{"compound": "InGa3Te2Se2", "space_group": "P3m1", "system": "+1% biaxial strain in the (0001) plane", "method": "PET-OMat-S+D3(BJ) (machine-learned potential)", "atomic volume [Å^3/atom]": 28.7}
{"compound": "HfTa2CN2", "space_group": "P3m1", "method": "GGA-PBEsol", "atomic volume [Å^3/atom]": 11.0}
{"compound": "SnZnSSe", "space_group": "P-6m2", "method": "LDA", "atomic volume [Å^3/atom]": 27.5}
{"compound": "NiCuAl2", "space_group": "P4/mmm", "method": "PW91", "atomic volume [Å^3/atom]": 12.7}
{"compound": "Zr3WRu2Si3", "space_group": "Amm2", "system": "+1.5% biaxial strain in the (100) plane", "method": "MACE-MPA-0 (machine-learned potential)", "atomic volume [Å^3/atom]": 16.5}
{"compound": "MgHfSi2O7", "space_group": "C2", "system": "+1.2% biaxial strain in the (010) plane", "method": "GGA-PBE", "atomic volume [Å^3/atom]": 11.9}
{"compound": "YbGeP2", "space_group": "P3m1", "system": "under 1 GPa pressure", "method": "PET-OMat-S (machine-learned potential)", "atomic volume [Å^3/atom]": 24.9}
{"compound": "MnRu", "space_group": "Amm2", "method": "vdW-DF-C09", "atomic volume [Å^3/atom]": 12.0}
{"compound": "delta-Ni2Al3", "space_group": "P-3m1", "method": "r²SCAN", "atomic volume [Å^3/atom]": 13.5}
{"compound": "Sn", "space_group": "Imma", "system": "-1.5% (001) biaxial strain", "measured": "unstrained Sn (I41/amd): volume 27.06 Å³/atom (298 K, diffraction)", "method": "GFN1-xTB (tight binding)", "remark": "doubtful", "atomic volume [Å^3/atom]": 21.9}
{"compound": "TbMnHgIn3", "space_group": "Cmcm", "method": "GGA-PBE", "atomic volume [Å^3/atom]": 23.3}
{"compound": "fergusonite YTaO4", "space_group": "C2/c", "measured": "YTaO4 (P2/c): volume 12.25 Å³/atom (diffraction)", "method": "vdW-DF", "atomic volume [Å^3/atom]": 13.0}